According to revPBE, a (010)-oriented surface of monoclinic cesium silver copper oxide Cs2AgCuO2 in C2/m (5.9 Å thick) has a calculated minimum direct energy gap of 1.406 eV. According to DFT-PBE, the (110) surface of PtPd in I41/amd (7.0 Å film) has a γ_surf of 1.75 J/m2. According to DFT-PBE, TaNbMo3 in R3m has a compression modulus of 230 GPa. At the PET-OMat-S (machine-learned potential) level, a (001)-oriented surface of orthorhombic lanthanum titanium germanide LaTiGe2 in Cmcm (8.3 Å thick) shows a γ_surf of 1.16 J/m2. According to MACE-MPA-0 (machine-learned potential), a neutral vacancy on the silicon sublattice (V_Si) in orthorhombic SnPb2SiGe4 in Amm2 (32-site supercell, all Δμ = 0 relative to the elemental phases) has a formation energy E_f of 0.68 eV. At the DFT-PBE level, a film, in (111) orientation, of In (≈10 Å thick, In → Pb substitution at the outermost In sites) shows a work function of 3.60 eV. At the DFT-PBEsol level, a hafnium-for-titanium substitution (Hf_Ti) in cubic TiC (1/16 substitution) shows a ΔE_sub of 0.28 eV. Experimentally, YAu (Pm-3m) has a volume of 22.54 Å³/atom (diffraction). According to PET-OMAD-S (machine-learned potential), B2 YAu in Pm-3m has a V/N of 22.3 Å³/atom. According to DFT-r2SCAN, orthorhombic Sc-Ta-Pt-Ga compound ScTaPt2Ga2 in Pmc2_1 has a unit-cell parameter a of 4.066 angstrom, a b of 7.646 angstrom and a c lattice constant of 6.331 angstrom. According to DFT-PBE, Hf substituting for Y in YLuO3 in P3m1 (1 in 6) (remark: doubtful) has a net spin magnetic moment per cell of 0.446 μ_B and a largest atomic spin magnetic moment of 0.076 μ_B. At the SevenNet-0 (machine-learned potential) level, the (111) surface of fluorite-type CoSi2 in Fm-3m (6.2 Å film) shows a γ_surf of 0.95 J/m2. At the WC level, a neutral Mg vacancy in Mg2HgZnO4 in Amm2 (32-atom cell, from the pure elements) (remark: doubtful: it includes the strain energy of another functional's geometry) shows a formation energy E_f of 8.22 eV.